First-principles data

Calculations on MgTeO4 (space group I-4) with TASK yield a calculated minimum vertical band gap of 4.904 eV.

Calculations on Pt2ZnGa2 (space group P-3m1) with PET-OMat-S (machine-learned potential) yield a formation energy from the elements of -0.58 eV/atom.

With rSCAN, we obtain for Mg3MnSe2Te2 (space group R3m) (remark: not the ground state) an orientationally averaged effective hole mass (harmonic average) of 0.395 m0 and a largest atomic spin magnetic moment of 4.426 μB.

Calculations on BeCdZn2Se4 (space group R3m) with r2SCAN meta-GGA yield a calculated minimum vertical band gap of 1.607 eV.

Calculations on InP (+1.8% shear deformation between [001] and [110]) with DFT (PBEsol) (remark: without LO-TO splitting) yield a highest-frequency Γ mode without LO–TO splitting of 297 1/cm. Experimentally, unstrained InP (zinc blende, F-43m) has a highest zone-centre phonon of 302 cm⁻¹ (confocal micro-Raman).

With PET-MAD-S 1.6 (machine-learned potential), we obtain for RuIn3 (space group P4_2/mnm) (+3.6% shear deformation between [001] and [110]) an energy difference ΔE with respect to the unstrained lattice of 6.510 meV atom⁻¹ and a τ_shear of 2.547 GPa.

Calculations on Lu10CuAu (space group I4/mmm) (uniaxial [001] strain of -1.2%) with PET-OMAD-S (machine-learned potential) yield an energy difference ΔE with respect to the unstrained lattice of 0.436 meV atom⁻¹ and a tension-positive uniaxial stress of -0.450 GPa.

With r2SCAN meta-GGA, we obtain for Ta10ZrV (space group C2/m) (remark: without LO-TO splitting) a highest-frequency Γ mode without LO–TO splitting of 193 1/cm.

With DFT-LDA, we obtain for GaAlSe3 (space group R3c) a calculated minimum vertical band gap of 0.370 eV.

With r²SCAN+D3(BJ), we obtain for CdI2-type SnSe2 (uniaxial [1-100] strain of +2.25%) a lowest zone-center optical phonon frequency (negative if imaginary) of 121.8 1/cm, an orientation-averaged phonon thermal conductivity at 300 K of 6.232 W/mK, a lattice contribution to the thermal conductivity normal to the c axis at 300 K of 8.554 W/mK and an isotropic average of the lattice thermal conductivity tensor at 300 K in the absence of isotopic disorder of 6.337 W/mK. In the lab, unstrained SnSe2 (P-3m1) shows a thermal conductivity of 6.9 W/(m K) (single crystal, in the basal plane, 300 K, laser flash).

Calculations on GdVO4 (space group P4/nbm) (uniaxial [110] strain of -3%, laterally clamped) with HSE06 hybrid DFT yield a total magnetic moment per atom of 1.17 μB/atom.

Calculations on Ir2In3 (space group P-3m1) with BEEF-vdW (remark: without LO-TO splitting) yield a highest-frequency Γ mode without LO–TO splitting of 181 1/cm.